| compound | symmetry | case | functional | remark | result | measured |
|---|---|---|---|---|---|---|
| rocksalt zinc oxide | - | sheared by +4.5% between the [110] and [001] axes | DFT (PBE) | - | min. optical phonon freq. at Γ (imag. as negative) 203.3 1/cm; orientationally averaged electronic relative permittivity εr,∞ 5.560; direction-averaged n(0) 2.358 | unstrained ZnO (P63mc): electronic permittivity 3.72; unstrained ZnO (hexagonal, P63mc): refractive index 2.02 (anisotropic) |
| beta-silicon nitride | - | under an applied pressure of 8 GPa | GFN1-xTB (tight binding) | - | average volume per atom 10.9 Å³ per atom | Si3N4 (P63/m) at ambient pressure: volume 10.39 Å³/atom (200 K, diffraction) |
| VReS4 | P-6m2 | at 2 GPa | rev-vdW-DF2 | - | average volume per atom 16.2 Å³ per atom | - |
| Ag1 Al1 S1 Se1 | R3m, #160 | - | revPBE+D3(BJ) | - | min. optical phonon freq. at Γ (imag. as negative) 26.87 1/cm | - |
| Cd2 Se1 Te2 Zn1 | Imm2, #44 | +3% (100) biaxial strain, out-of-plane dimension fixed | GLLB-SC | - | calculated bandgap energy 0.82 eV | - |
| Pt1 Se4 W1 | P3m1, #156 | - | rev-vdW-DF2 | - | density of states within about 0.2 eV of the Fermi energy 0.187 states/eV per atom | - |
| hexagonal close-packed lithium metal | - | - | SevenNet-l3i5 (machine-learned potential) | - | min. optical phonon freq. at Γ (imag. as negative) 92.16 1/cm | - |
| Bi2 Ca1 O6 Sn1 | R3̄, #148 | +1.5% (0001) biaxial strain, out-of-plane dimension fixed | MACE-MPA-0+D3(BJ) (machine-learned potential) | - | strain energy 4.931 meV/atom; average in-plane normal stress (+ tensile, − compressive) 3.347 GPa | - |
| VFeNiB | I-4 | - | DFT (PBE) | - | net magnetization 0.37 μB/atom | - |
| Bi1 I6 In1 K2 | Fm3̄m, #225 | - | revPBE | doubtful: the gap is so narrow that the bands may be crossed or inverted | calculated bandgap energy 0.06 eV | - |
| Al4 As1 P2 Sb1 | Pmm2, #25 | -3% (010) biaxial strain, out-of-plane dimension fixed | HSE06 hybrid DFT | - | calculated direct band gap 0.941 eV | - |
| Al1 In1 Sb2 | P4̄m2, #115 | uniaxial strain ε = +0.8% along [001] | r2SCAN meta-GGA | - | average volume per atom 32.3 Å³ per atom | - |
| lithium orthovanadate | Pmn2₁, #31 | under an applied pressure of 12 GPa | HSE06 hybrid DFT | - | calculated bandgap energy 4.51 eV | Li3VO4 (Pmn21) at ambient pressure: optical gap 3.87 eV (single crystal, UV-visible transmission edge) |
| Co1 H3 Sn1 | Cmcm, #63 | - | DFT-LDA | - | average volume per atom 9.4 Å³ per atom | - |
| Ga1 In1 N1 Sb1 | Pmm2, #25 | - | SevenNet-0 (machine-learned potential) | doubtful: it relaxed to a cell whose proportions differ from the given one's by over 8% | bulk modulus K 34 GPa | - |
| BaTiO2S | Pmm2 | - | MACE-MPA-0+D3(BJ) (machine-learned potential) | - | min. optical phonon freq. at Γ (imag. as negative) -70.01 1/cm | - |